Formula; Space group; expt.; Theory; Remark; Result
LaYIn₄; P6/mmm; -; the RPA on formation and cohesion (on r2SCAN's orbitals); from fcc In; random-phase-approximation (RPA) formation energy -0.54 eV per atom
Ag₂ZnSiS₄; I-4; -; the RPA on formation and cohesion (on r2SCAN's orbitals); -; "random-phase-approximation (RPA) formation energy -0.63 eV per atom; cohesive energy in the random-phase approximation 3.38 eV per atom"
Mn₄N₃; I4/mmm; -; the RPA on formation and cohesion (on r2SCAN's orbitals); from α-Mn; random-phase-approximation (RPA) formation energy -0.39 eV per atom
rock-salt scandium monoantimonide; Fm-3m; formation enthalpy = -224 kJ/mol (298 K, direct synthesis calorimetry), cohesive energy = 774 kJ/mol (heats of formation); the RPA on formation and cohesion (on r2SCAN's orbitals); -; "random-phase-approximation (RPA) formation energy -1.05 eV per atom; cohesive energy in the random-phase approximation 4.39 eV per atom"
zirconium titanate; P2/c; ZrTiO4 (Pbcn): formation enthalpy = -2024.1 kJ/mol, or -3.4964 eV/atom (298 K); the RPA on formation and cohesion (on r2SCAN's orbitals); from hcp Zr and hcp Ti; random-phase-approximation (RPA) formation energy -3.38 eV per atom
Sc₄SiS₃; I4/mmm; -; the RPA on formation and cohesion (on r2SCAN's orbitals); -; "random-phase-approximation (RPA) formation energy -1.75 eV per atom; cohesive energy in the random-phase approximation 5.30 eV per atom"
cubic antiperovskite La₃AlN; -; -; the RPA on formation and cohesion (on r2SCAN's orbitals); -; random-phase-approximation (RPA) formation energy -0.77 eV per atom
MgBe₈C₃N₂; P-3m1; -; the RPA on formation and cohesion (on r2SCAN's orbitals); -; "random-phase-approximation (RPA) formation energy -0.66 eV per atom; cohesive energy in the random-phase approximation 4.79 eV per atom"
BaSrIn4; Imm2; -; the RPA on formation and cohesion (on r2SCAN's orbitals); from fcc In; random-phase-approximation (RPA) formation energy -0.51 eV per atom
C₃HBN; P-3m1; -; the RPA on formation and cohesion (on r2SCAN's orbitals); -; "random-phase-approximation (RPA) formation energy -0.47 eV per atom; cohesive energy in the random-phase approximation 6.14 eV per atom"
Y₃ScP₄; R-3m; -; the RPA on formation and cohesion (on r2SCAN's orbitals); -; "random-phase-approximation (RPA) formation energy -1.78 eV per atom; cohesive energy in the random-phase approximation 5.55 eV per atom"
Pd₆In₅; Immm; -; the RPA on formation and cohesion (on r2SCAN's orbitals); from fcc In; random-phase-approximation (RPA) formation energy -0.51 eV per atom
Rh₄Ga₂P; P4/mmm; -; the RPA on formation and cohesion (on r2SCAN's orbitals); -; "random-phase-approximation (RPA) formation energy -0.59 eV per atom; cohesive energy in the random-phase approximation 5.08 eV per atom"
CaCuN; P4₂/mmc; -; the RPA on formation and cohesion (on r2SCAN's orbitals); -; "random-phase-approximation (RPA) formation energy -0.58 eV per atom; cohesive energy in the random-phase approximation 3.77 eV per atom"
Al3SbTe3; R3m; -; the RPA on formation and cohesion (on r2SCAN's orbitals); -; "random-phase-approximation (RPA) formation energy -0.51 eV per atom; cohesive energy in the random-phase approximation 3.23 eV per atom"
β-trisilicon tetranitride; -; "formation enthalpy = -828 kJ/mol (powder, 298.15 K, fluorine combustion calorimetry); Si3N4 (α, P31c): cohesive energy = 3993.2 kJ/mol"; the RPA on formation and cohesion (on r2SCAN's orbitals); -; "random-phase-approximation (RPA) formation energy -1.20 eV per atom; cohesive energy in the random-phase approximation 5.84 eV per atom"